According to HISS, La2Co2SiGeP2 (space group P21/m) (spins alternating (010) planes) has a calculated band gap of 0.0 eV. According to N12, H8SeSr8Te3 (space group C2/m) (remark: doubtful: it includes the strain energy of another functional's geometry) has a formation energy of -0.8 eV/atom. At the rMS-RPBEl level, TiWPt2Al4 (space group Pmm2) (-2% biaxial strain in the (001) plane) shows a density of states within about 0.2 eV of the Fermi level of 0.496 states/eV per atom. According to HSE06, an isolated sheet of ordered GeSe0.5Te0.5 (ε_biax = -0.75% in plane) has a calculated smallest direct gap of 1.266 eV, an energy relative to the unstrained cell of 1.010 meV/atom and a mean in-plane stress, positive in tension of -0.392 N/m. At the HSE06 level, NiCu6Ge (space group P-6m2) shows a calculated band gap of 0.0 eV. According to LAK, Al3MoTi2 (space group Cmmm) (remark: doubtful: it includes the strain energy of another functional's geometry) has a formation energy of -0.4 eV/atom. At the r²SCAN+D3(BJ) level, C12H14Cl4N4O2Pt (space group P-1) (pressurized to 4.5 GPa) shows a longest distance from N to its first shell of neighbours of 1.027 Å and a change in volume of -15.04 %. According to r2SCAN, Ni6Pd (space group R-3m) has a density of 9.598 g/cm³, a mean distance to the nearest neighbour of 2.458 Å, a lattice constant a of 2.537 Å, a lattice constant c of 42.69 Å and a mean distance from the Pd site to its 12 nearest neighbours of 2.592 Å. According to r2SCAN, Bi2O6RuTi (space group C2/m) has a density of states within about 0.2 eV of the Fermi level of 0.291 states/eV per atom. At the PBEsol level, Ag2CuS4Sn (space group I-42m) shows a density of states within about 0.2 eV of the Fermi level of 0.562 states/eV per atom. At the MACE-MPA-0 (machine-learned potential) level, Ca3MgO16Te4 (space group C2) shows a volume of 13 Å³/atom. At the r²SCAN+rVV10 level, ZnBi2O4 (space group C2/m) (remark: doubtful: it relaxed to a cell whose proportions differ from the given one's by over 8%) shows a formation energy of -1.3 eV/atom. According to SevenNet-0 (machine-learned potential), N2PbZr (space group R-3m) has an elastic constant C44 of 31.51 GPa, a Poisson's ratio (Hill average) of 0.350, a longitudinal speed of sound in a polycrystal of 4.962 km/s, a transverse speed of sound in a polycrystal of 2.380 km/s and an elastic Debye temperature of 321.5 K. According to MACE-MPA-0 (machine-learned potential), GaLiRhZn (space group Pm) (+2.25% uniaxial strain parallel to [001]) has a volume of 14 Å³/atom. According to GW (G₀W₀@r²SCAN), inverse perovskite GeOSr3 (space group Pnma) (remark: doubtful: the k-mesh, or the interpolation on it, may be too coarse) has a calculated smallest direct gap of 0.919 eV. At the LDA level, H6IrKLi2 (space group P-3m1) shows a calculated smallest direct gap of 2.337 eV. According to PBEsol, Al2S4Sr (space group I422) has a lowest optical phonon at the zone centre (negative if imaginary) of 61.14 cm⁻¹, a mean electronic relative permittivity of 4.852, a long-wavelength refractive index (mean over directions) of 2.203 and a birefringence (extraordinary less ordinary index) of 0.122. At the HSE06 level, GeO6PbTe (space group P312) shows a mean electron effective mass of 0.40 m_e. According to PBEsol, FeV (space group Imma) has a net magnetic moment of 0.3 μB/atom. Measurements on FeV (CuZn type, Pm-3m) find a saturation moment per atom of 0.49 μB (0 K, ordered state). At the PBEsol level, FeNi3 (space group I4/mmm) shows a volume of 11 Å³/atom. As measured, FeNi3 (Pm-3m) has a volume of 11.14 Å³/atom (diffraction). According to HSE06, ordered Mg0.5Cd0.5TlF3 (space group P4/mmm) has a volume of 16 Å³/atom. According to PBEsol, Fe2Ta (space group Fd-3m) (remark: without LO-TO splitting) has a highest zone-center phonon frequency of 373 cm-1. At the MACE-MPA-0 (machine-learned potential) level, Ba2IrO6Zn (space group Fm-3m) shows a volume of 14 Å³/atom. According to WC, beta1-AlCu3 (space group Fm-3m) (+1.5% biaxial strain in (110), no Poisson relaxation) has a density of states within about 0.2 eV of the Fermi level of 0.272 states/eV per atom, a mean Fermi velocity of 11.66 10⁵ m/s, an energy relative to the unstrained cell of 7.154 meV/atom and a mean in-plane stress, positive in tension of 5.763 GPa.